Simulation summary

Ca₄Ni₃C₅ in C2/m, no. 12
functional: r²SCAN
formation energy: -0.26 eV/atom

LaCu5Sn in P63/mmc
functional: r²SCAN
volume: 16.1 Å³/atom

spinel silver molybdate
functional: r²SCAN
formation energy: -1.31 eV/atom
expt.: formation enthalpy -840.9 kJ/mol

LiGaSnSe₄ in I4̄, no. 82
functional: r2SCAN+rVV10
density: 4.65 g/cm³
energy above competing phases: 25 meV/atom
cohesive energy: 3.46 eV/atom

ThCr2Si2-type LaIr₂Si₂(104) surface
functional: PBEsol
surface energy: 1.76 J/m2

Pb3(BO3)2 in C2/m
functional: HSE06+D3
formation energy: -1.76 eV/atom

antifluorite potassium oxide
functional: r²SCAN
bulk modulus: 32 GPa

NaCaPt₂Ge in C2, no. 5
functional: r²SCAN
bulk modulus: 75 GPa

SrSbF₅ in Pbcm, no. 57
functional: r²SCAN
elongation of the equilibrium shape: 1.59
flatness of the equilibrium shape: 1.03
share of the equilibrium shape on its main form of face: 28 %
mean surface energy of the equilibrium shape: 0.36 J/m²
formation energy of a 5 nm particle: -3.221 eV per atom
sphericity of the equilibrium shape: 0.89

SrPt₂Zn₄(211) surface in P4₂/mnm, no. 136
functional: r²SCAN
work function: 3.71 eV

NaPd₃O₄ in Pm3̄n, no. 223
functional: r²SCAN
formation energy: -0.89 eV/atom

Nb4VSi3 in I4/mcm
functional: r²SCAN
shear modulus: 135 GPa
Young's modulus: 333 GPa

Fe₃(PO₄)₂(OH)₃ in Pbcn, no. 60
functional: r2SCAN+U
bulk modulus: 98 GPa

MgZnO₂ in P3m1, no. 156, gap: HSE06, wavelength: 589, thickness: 500
functional: an independent-particle absorption spectrum (r2SCAN, shifted to HSE06's gap)
theoretical height of the onset of absorption above the band gap: 0.02 eV
refractive index at 589 nm: 1.81
birefringence at 589 nm: 0.002

La₂Ti₃O₉ in C2/m, no. 12
functional: HSE06
theoretical band gap: 3.56 eV

YSc₅N₆ in C2/m, no. 12, neutral N-site vacancy (V_N)
functional: r²SCAN
change of the net moment by a vacancy: 0.00 μB

TcAlGe in I4/mmm, no. 139
functional: HSE06
theoretical band gap: 0.00 eV

PX-phase lead titanate
functional: r2SCAN+U
mass that the first step gives off as O2: 3.5 %

BiSbS₃ in Pnma, no. 62
functional: r2SCAN+rVV10
shear modulus: 16 GPa
Young's modulus: 42 GPa

Bi16ZrO19(SO3)7 in P1, (1-10) surface
functional: r²SCAN
surface energy: 0.34 J/m2

V2Co in I4/mmm
functional: r²SCAN
bulk modulus: 204 GPa

cubic barium zirconate in Pm3̄m, no. 221, interstitial N atom (Nᵢ)
functional: r2SCAN, against HSE06's band edges
defect's donor level, below the conduction-band bottom: 3.06 eV
defect's acceptor level, above the valence-band top: 2.58 eV
defect's deepest level, from the nearer band edge: 2.11 eV

defect chalcopyrite cadmium indium telluride in I4̄, no. 82
functional: HSE06
theoretical least direct gap: 1.66 eV
theoretical band gap with spin-orbit coupling: 1.35 eV
expt.: smallest direct gap 1.25 eV (293 K, unpolarized, optical absorption), band gap 1.27 eV (optical absorption)

Ta5Se2 in I4/mmm
functional: r2SCAN+rVV10
shear modulus: 48 GPa
Young's modulus: 122 GPa